First-principles data

When CdP2SnS6 in R-3 (ordered, space group R-3, 0% unlike pairs) is calculated with rev-vdW-DF2, the calculated density is 3.504 g/cm^3, the ⟨dNN⟩ is 2.212 Å, the unit-cell parameter a is 6.417 Å and the c-axis length is 38.71 Å.
When CsRbTiBr3I3 in C2 is calculated with PBEsol, the calculated density is 4.479 g/cm^3, the ⟨dNN⟩ is 2.869 Å, the unit-cell parameter a is 10.75 Å, the unit cell dimension b is 11.10 Å, the c-axis length is 7.669 Å and the cell angle beta (conventional cell) is 134.1 °.
When Cs2SnI6 in Fm-3m (-3% biaxial strain in the (001) plane) is calculated with PBEsol, the calculated density is 5.075 g/cm^3, the ⟨dNN⟩ is 3.109 Å, the minimum distance from Cs to its nearest neighbors is 3.964 Å, the distance from Cs to its farthest first-shell neighbor is 4.094 Å and the εzz (z normal to the (001) plane) is 3.289 %.
We ran PBEsol on Ba8As4OH2 in I4/mmm and found that its calculated density is 5.276 g/cm^3, its ⟨dNN⟩ is 2.800 Å and its c-axis length is 35.50 Å.
When AuCu3-type ThSn3 is calculated with r2SCAN, the calculated density is 9.140 g/cm^3, the ⟨dNN⟩ is 3.355 Å, the unit-cell parameter a is 4.745 Å and the mean Sn-site bond distance (CN = 12) is 3.355 Å. Experiment gives it a density of 9.3 g/cm³ (L12, 298 K, X-ray powder diffraction) and a = 4.721 Å (diffraction).
When Sr3FeIrO6 in R-3c is calculated with PBEsol, the calculated density is 6.935 g/cm^3, the ⟨dNN⟩ is 2.158 Å, the unit-cell parameter a is 9.549 Å, the c-axis length is 11.04 Å and the mean Fe-site bond distance (CN = 6) is 2.112 Å.
When ordered In1.5Ga0.5O3 in R32 (ordered, space group R32, 38% unlike pairs) is calculated with PBE, the calculated density is 6.868 g/cm^3, the ⟨dNN⟩ is 2.074 Å, the unit-cell parameter a is 5.440 Å and the c-axis length is 28.88 Å.
When PtNi3Sn2Si2 in Pm is calculated with PBE, the calculated density is 8.926 g/cm^3, the ⟨dNN⟩ is 2.412 Å, the unit-cell parameter a is 5.958 Å, the unit cell dimension b is 3.477 Å, the c-axis length is 5.971 Å and the cell angle beta (conventional cell) is 90.37 °.
When BaSrHfSnO6 in F-43m (-0.75% strain applied along the [110] axis) is calculated with PBEsol, the calculated density is 7.439 g/cm^3, the ⟨dNN⟩ is 2.215 Å, the minimum distance from O to its nearest neighbors is 2.047 Å, the distance from O to its farthest first-shell neighbor is 2.058 Å and the average strain perpendicular to the loading direction is 0.201 %.
When CsScSeTe in Fmmm is calculated with PBE, the calculated density is 4.110 g/cm^3, the ⟨dNN⟩ is 2.938 Å, the unit-cell parameter a is 7.450 Å, the unit cell dimension b is 12.56 Å, the c-axis length is 13.28 Å and the mean Sc-site bond distance (CN = 4) is 2.717 Å.
We ran PBEsol on rock-salt ZrN and found that its calculated density is 7.398 g/cm^3, its ⟨dNN⟩ is 2.277 Å, its unit-cell parameter a is 4.555 Å and its shortest Zr nearest-neighbor distance is 2.277 Å. In experiments on ZrN (Fm-3m), the density is 7.4 g/cm³ and a = 4.577 Å (fcc).
When Pb3Ge2Se5 in R-3m is calculated with PBEsol, the calculated density is 7.563 g/cm^3, the ⟨dNN⟩ is 2.905 Å, the unit-cell parameter a is 4.146 Å, the c-axis length is 51.40 Å and the mean Se-site bond distance (CN = 6) is 2.947 Å.
We ran PBE on ReTeMo2O12 in I4mm and found that its calculated density is 5.173 g/cm^3, its ⟨dNN⟩ is 1.860 Å, its unit-cell parameter a is 7.602 Å, its c-axis length is 7.750 Å and its mean Re-site bond distance (CN = 6) is 1.896 Å.
When Cd3PbSe4 in Pm-3m is calculated with PBE, the calculated density is 7.066 g/cm^3, the ⟨dNN⟩ is 2.935 Å, the unit-cell parameter a is 5.869 Å and the mean Pb-site bond distance (CN = 6) is 2.935 Å.
We ran PBE on MgSiAs2 in Pna2_1 and found that its calculated density is 3.471 g/cm^3, its ⟨dNN⟩ is 2.434 Å, its unit-cell parameter a is 6.924 Å, its unit cell dimension b is 8.377 Å, its c-axis length is 6.671 Å and its mean As-site bond distance (CN = 2) is 2.386 Å.
When Na2CaZnF6 in P4/mmm is calculated with PBEsol, the calculated density is 2.960 g/cm^3, the ⟨dNN⟩ is 2.186 Å, the unit-cell parameter a is 4.240 Å, the c-axis length is 8.281 Å and the mean Na-site bond distance (CN = 12) is 2.981 Å.
We ran PBEsol on AlBP2 in P-4m2 and found that its calculated density is 2.636 g/cm^3, its ⟨dNN⟩ is 2.111 Å, its unit-cell parameter a is 3.470 Å, its c-axis length is 5.217 Å and its mean P-site bond distance (CN = 4) is 2.178 Å.
When ordered Ga0.5Al0.5As in Pmc2_1 is calculated with PBEsol, the calculated density is 4.485 g/cm^3, the ⟨dNN⟩ is 2.452 Å, the unit-cell parameter a is 4.003 Å, the unit cell dimension b is 6.924 Å, the c-axis length is 6.586 Å and the mean As-site bond distance (CN = 4) is 2.457 Å.
We ran PBEsol on Sr2MgOsO6 in Fm-3m and found that its calculated density is 6.634 g/cm^3, its ⟨dNN⟩ is 2.100 Å, its unit-cell parameter a is 7.864 Å and its mean Mg-site bond distance (CN = 6) is 2.015 Å.
When Ba2F3Cl in R3m is calculated with PBEsol, the calculated density is 4.328 g/cm^3, the ⟨dNN⟩ is 2.639 Å, the unit-cell parameter a is 4.386 Å, the c-axis length is 25.36 Å and the Ba-site bond distance averaged over the first neighbor shell is 2.649 Å.
When MoRu2 in Fd-3m is calculated with PBE, the calculated density is 11.00 g/cm^3, the ⟨dNN⟩ is 2.660 Å, the unit-cell parameter a is 7.115 Å and the mean Mo-site bond distance (CN = 16) is 2.982 Å.
We ran PBE on A15 V3Si (biaxially strained by +1% in the (001) plane) and found that its calculated density is 5.726 g/cm^3, its ⟨dNN⟩ is 2.402 Å, its minimum distance from V to its nearest neighbors is 2.326 Å, its distance from V to its farthest first-shell neighbor is 2.908 Å and its εzz (z normal to the (001) plane) is -1.088 %. As measured, unstrained V3Si (A15, Pm-3n) has a density of 5.67 g/cm³ (fast-neutron irradiated, hydrostatic weighing).
We ran PBEsol on CuNiMn4O8 in F-43m and found that its calculated density is 5.789 g/cm^3, its ⟨dNN⟩ is 1.933 Å, its unit-cell parameter a is 8.140 Å and its mean Ni-site bond distance (CN = 4) is 1.918 Å.
When AuPd3In4 in P3m1 is calculated with PBEsol, the calculated density is 10.73 g/cm^3, the ⟨dNN⟩ is 2.739 Å, the unit-cell parameter a is 3.191 Å, the c-axis length is 17.12 Å and the mean Pd-site bond distance (CN = 6) is 2.740 Å.
We ran PBE on Pt3IrGeSi3 in Pm and found that its calculated density is 12.54 g/cm^3, its ⟨dNN⟩ is 2.432 Å, its unit-cell parameter a is 5.600 Å, its unit cell dimension b is 3.642 Å, its c-axis length is 6.065 Å and its cell angle beta (conventional cell) is 90.41 °.
We ran PBEsol on ordered Cd0.75Hg0.25Se0.75Te0.25 in P3m1 and found that its calculated density is 6.276 g/cm^3, its ⟨dNN⟩ is 2.665 Å, its unit-cell parameter a is 4.386 Å, its c-axis length is 14.33 Å and its mean Hg-site bond distance (CN = 4) is 2.738 Å.
We ran LDA on VTaSi2 in Pmmm and found that its calculated density is 8.635 g/cm^3, its ⟨dNN⟩ is 2.523 Å, its unit-cell parameter a is 3.355 Å, its unit cell dimension b is 3.768 Å, its c-axis length is 4.381 Å and its mean Ta-site bond distance (CN = 12) is 2.724 Å.
We ran PBEsol on ZrW3N4 in C2/m and found that its calculated density is 13.79 g/cm^3, its ⟨dNN⟩ is 2.111 Å, its unit-cell parameter a is 10.24 Å, its unit cell dimension b is 2.959 Å, its c-axis length is 5.763 Å and its cell angle beta (conventional cell) is 105.5 °.
When VMnFe4 in P-6m2 is calculated with PBE (remark: doubtful), the calculated density is 7.675 g/cm^3, the ⟨dNN⟩ is 2.414 Å, the unit-cell parameter a is 4.668 Å, the c-axis length is 7.551 Å and the mean V-site bond distance (CN = 16) is 2.756 Å.
When cubic BaZrO3 in Pm-3m is calculated with PBE, the calculated density is 6.073 g/cm^3, the ⟨dNN⟩ is 2.290 Å, the unit-cell parameter a is 4.229 Å and the mean Zr-site bond distance (CN = 6) is 2.114 Å. When it is measured, the density is 6.26 g/cm³ (cubic, theoretical density) and a = 4.193 Å (cubic perovskite).
We ran PBE on Lu2SSe2 in P-6m2 and found that its calculated density is 6.344 g/cm^3, its ⟨dNN⟩ is 2.717 Å, its unit-cell parameter a is 4.280 Å, its c-axis length is 8.909 Å and its Lu-site bond distance averaged over the first neighbor shell is 2.788 Å.
When KLaHf2O6 in Fm-3m (at 8 GPa) is calculated with PBEsol, the calculated density is 8.001 g/cm^3, the ⟨dNN⟩ is 2.182 Å and the shortest Hf nearest-neighbor distance is 2.015 Å.